First-principles data

Q: What does r2SCAN+SOC give for Au3Li (P4/mmm)?
A: The average volume per atom is 16.3 A^3/atom.
Experiment gives Au3Li (Pm-3m) a volume of 15.68 Å³/atom (diffraction).

Q: What does DFT (PBEsol) give for wurtzite BeSe (under +1.5% shear between [1-100] and [11-20]) (remark: without LO-TO splitting)?
A: The highest optical phonon frequency at Γ is 564 cm-1.
As measured, BeSe (F-43m) has a highest zone-centre phonon of 501 cm⁻¹ (film, Raman scattering).

Task: estimate the AM05 result for Zn4LaBa (P6/mmm).
Answer: mean density of states in a window of roughly ±0.4 eV centred on EF 0.774 states/eV per atom

Task: estimate the r2SCAN meta-GGA result for ordered Cd0.75Hg0.25S0.75Se0.25 (R3m).
Answer: density 5.610 g/cm³, mean nearest-neighbour distance 2.565 Å, cell length a 8.422 Å, cell parameter along the c axis 10.31 Å and mean bond length between the Hg site and its 4 nearest neighbours 2.597 Å

Q: What does HSE06+D3 give for HBr phase III (Cmc21)?
A: The longest center-to-vertex distance in the H coordination polyhedron is 1.438 Å.

Q: What does DFT (PBEsol) give for TiRb2Br4Cl2 (I4/mmm)?
A: The maximum phonon frequency at Γ (simulation cell) is 342.4 cm-1 and the ΔE_mix vs. Fm-3m Rb2TiBr6 and Fm-3m Rb2TiCl6 is 2.102 meV atom⁻¹.

Q: What does Stillinger-Weber (force field) give for ordered Cd0.5Hg0.5S0.5Se0.5 (R3m)?
A: The lowest zone-centre optic mode frequency (negative when imaginary) is 41.28 cm-1.

Q: What does mBEEF give for ordered BeGeP1.5As0.5 (C2)?
A: The mh* (harmonic average over directions) is 0.255 m₀.

Q: What does TPSS give for ordered Rb0.5K0.5Br (Fm-3m)?
A: The calculated direct band gap is 4.455 eV.

Task: estimate the DFT-LDA result for MnSe2 (P63/mmc) (remark: not the ground state).
Answer: spin polarisation in the vicinity of the Fermi level -43.54 % and maximum local spin moment 2.507 μB
As measured, MnSe2 (pyrite, Pa-3) has an ordered moment of 5 μB (for Mn).

Q: What does HSE06 hybrid DFT give for RbKSiF2Cl4 (Cm) (remark: doubtful: it includes the strain energy of another functional's geometry)?
A: The ΔE_mix vs. C2/m Rb2SiF2Cl4 and C2/m K2SiF2Cl4 is 2.353 meV atom⁻¹.

Q: What does DFT (PBEsol) give for HfTiZn2 (Fm-3m)?
A: The average volume per atom is 16.1 A^3/atom.

Q: What does vdW-DF-cx give for InAsS4 (I-4)?
A: The calculated bandgap energy is 1.89 eV.

Task: estimate the PET-MAD-S 1.6+D3(BJ) (machine-learned potential) result for InAgCa2Te4 (I-42m).
Answer: incompressibility 35 GPa

Q: What does r2SCAN+SOC give for PdPt3 (I4/mmm)?
A: The mean density of states in a window of roughly ±0.2 eV centred on EF is 1.613 states/eV per atom.

Task: estimate the PET-OMAD-S (machine-learned potential) result for ordered Sc3Al0.5Ga0.5Si2 (C2/m) (ε_biax = -0.8% in the (001) plane).
Answer: lowest zone-centre optic mode frequency (negative when imaginary) 105.5 cm-1

Task: estimate the r2SCAN+SOC result for In2AuCu (P4/mmm) (at a pressure of 10 GPa) (remark: doubtful).
Answer: mean Fermi speed 10.25 10⁵ m/s

Task: estimate the DFT (PBEsol) result for ScPt6Zn (P4/mmm).
Answer: lowest zone-centre optic mode frequency (negative when imaginary) 83.32 cm-1, 300 K lattice-scattering resistivity in the basal plane 14.91 uOhm cm, phonon contribution to the c-axis resistivity at 300 K 18.18 uOhm cm, λe-ph 0.363 and electron MFP at 300 K 7.341 nm

Q: What does r2SCAN+D3(BJ) give for Cd2Zn3Te5 (I-4m2)?
A: The enthalpy of formation is -0.52 eV atom⁻¹.

Task: estimate the DFT (PBEsol) result for LiRb2TeH (P4/mmm).
Answer: calculated bandgap energy 0.65 eV

Q: What does MACE-MPA-0 (machine-learned potential) give for CdAg2GeS4 (I-4)?
A: The lowest zone-centre optic mode frequency (negative when imaginary) is 33.17 cm-1.

Q: What does r2SCAN meta-GGA give for Sn3SiGe4 (Pmm2) (at 3 GPa) (remark: without LO-TO splitting)?
A: The highest optical phonon frequency at Γ is 371 cm-1.

Task: estimate the DFT (PBEsol) result for NiMnTiHf (P4mm).
Answer: C13 136.4 GPa, C33 254.3 GPa, C44 54.67 GPa, VRH Poisson's ratio 0.351, longitudinal wave velocity of the polycrystalline aggregate 5.058 km s⁻¹ and isotropic aggregate VS 2.423 km s⁻¹

Task: estimate the r2SCAN meta-GGA result for InPS2Se2 (P1).
Answer: average volume per atom 27.0 A^3/atom